Computed values

We ran r²SCAN on RbAu4 [Cmcm] and found that its total magnetic moment per atom is 0.0 μ_B/atom. When LiVTc2O6 [No. 58] is calculated with r2SCAN+U, the total magnetic moment per atom is 0.0 μ_B/atom. We ran r²SCAN on ZnThN2 [No. 129] and found that its total magnetic moment per atom is 0.0 μ_B/atom. We ran r²SCAN on NaLiBe2As2 [P4/nmm] and found that its total magnetic moment per atom is 0.0 μ_B/atom. We ran r²SCAN on Cd2AlSbO6 [No. 14] and found that its total magnetic moment per atom is 0.0 μ_B/atom. We ran r2SCAN+rVV10 on Rb2FeAuCl6 [No. 139] and found that its total magnetic moment per atom is 0.0 μ_B/atom. When iron chromium sulfide (FeCr2S4) [No. 166] is calculated with GGA-PBE, the total magnetic moment per atom is 0.3 μ_B/atom. In the lab, FeCr2S4 (spinel, Fd-3m) shows a saturation moment per atom of 0.214 μB. When Eu(OH)2·H2O [No. 26] is calculated with GGA-PBE, the total magnetic moment per atom is 0.9 μ_B/atom. When indium oxybromide (InOBr) [No. 59] is calculated with vdW-DF3-opt2, the total magnetic moment per atom is 0.0 μ_B/atom. When ordered Na0.25Li0.75Cl [No. 221] is calculated with PBE0, the total magnetic moment per atom is 0.0 μ_B/atom. When osmium pentachloride (OsCl5) [No. 12] is calculated with r2SCAN+rVV10, the total magnetic moment per atom is 0.0 μ_B/atom. When LaAlSi [No. 119] is calculated with r²SCAN, the total magnetic moment per atom is 0.0 μ_B/atom. When Mn2ZnGe [No. 123] is calculated with r²SCAN, the total magnetic moment per atom is 0.0 μ_B/atom. We ran r²SCAN on NaEuAu3P2 [R-3m] and found that its total magnetic moment per atom is 1.0 μ_B/atom. When Mn2CoGa [No. 216] is calculated with r²SCAN, the total magnetic moment per atom is 0.5 μ_B/atom. When it is measured, the saturation moment per atom is 0.525 μB (5 K, magnetometry). When Li2Fe3VO8 [Imm2] is calculated with r2SCAN+U, the total magnetic moment per atom is 0.4 μ_B/atom.